When fluoroperovskite cesium calcium fluoride (applied [110]–[001] shear of +2.25%) is calculated with GW (G₀W₀@PBE), the computed smallest direct gap is 10.49 eV.

We ran PET-OMat-S (machine-learned potential) on In2AlSb3 (P3m1, trigonal) and found that its elastic constant C44 is 16.95 GPa, its Voigt-Reuss-Hill Poisson ratio ν_VRH is 0.289, its Vickers hardness (empirical model) is 2.890 GPa, its vL (polycrystal) is 3.587 km s⁻¹, its isotropic aggregate VS is 1.954 km s⁻¹ and its θD from elastic constants is 199.7 K.

We ran GGA-PBEsol on HgZnSTe (P3m1, trigonal) (at p = 6 GPa) (remark: without LO-TO splitting) and found that its highest-frequency Γ mode without LO–TO splitting is 295 cm-1.

When BaSrTiZrO6 (F-43m, cubic) ((001)-plane biaxial strain: -2.4%, cell clamped out of plane) is calculated with GGA-PBEsol, the computed smallest direct gap is 2.453 eV.

We ran DFT-LDA on InGa3S4 (P3m1) (on the lattice of InGa3Se4) and found that its computed energy band gap is 0.50 eV.

When W6RhPt (P4/mmm, tetragonal) is calculated with BLYP, the DOS within ~0.2 eV of EF is 0.962 states/eV per atom.

We ran GGA-PBEsol on lanthanum aluminate (P3m1, trigonal) (remark: without LO-TO splitting) and found that its highest-frequency Γ mode without LO–TO splitting is 710 cm-1.

When CrTiHfN3 (I4mm, tetragonal) is calculated with GGA-PBE, the magnetization M is 0.34 μB per atom.

When WRu3O8 (Pmmm, orthorhombic) ((001)-plane biaxial strain: +0.5%) is calculated with r²SCAN, the a is 3.085 Å, the lattice constant b is 6.475 Å, the lattice parameter c is 6.489 Å, the density is 7.879 g/cc, the ⟨dNN⟩ is 1.957 Å and the shortest Ru–X distance (X in the first shell) is 1.958 Å.

When HfTiVN3 (I4mm) (-0.5% biaxial strain in the (001) plane) is calculated with optB88-vdW, the DOS within ~0.2 eV of EF is 0.493 states/eV per atom.

We ran GGA-PBEsol on In4AlGaPAs5 (Cm, monoclinic) and found that its volume per atom is 25.8 Å³/atom.

When SrPtZn (Ima2, orthorhombic) ((001)-plane biaxial strain: +1.6%) is calculated with DFT-LDA, the computed energy band gap is 0.00 eV.

When galena (lead sulfide) (Fm-3m, cubic) is calculated with vdW-DF-cx, the volume per atom is 26.5 Å³/atom. Measurements on it find a volume of 26.06 Å³/atom (250 K, diffraction).

We ran GGA-PBE on Li3Ag3PAs (P3m1, trigonal) (at p = 20 GPa) and found that its computed energy band gap is 0.00 eV.

When PtPdGeSi (P2_1/m, monoclinic) ((100)-plane biaxial strain: -1%) is calculated with TPSS, the DOS within ~0.2 eV of EF is 0.258 states/eV per atom, the E(ε) − E(0) is 2.179 meV atom⁻¹ and the average in-plane normal stress (+ tensile, − compressive) is -2.203 GPa.

When Mg2LaNi9 (R-3m) (-1% biaxial strain in the (0001) plane) is calculated with GGA-PBEsol, the DOS within ~0.4 eV of EF is 1.008 states/eV per atom, the maximum site-projected spin moment is 0.232 μ_B, the E(ε) − E(0) is 2.526 meV atom⁻¹ and the average in-plane normal stress (+ tensile, − compressive) is -2.948 GPa.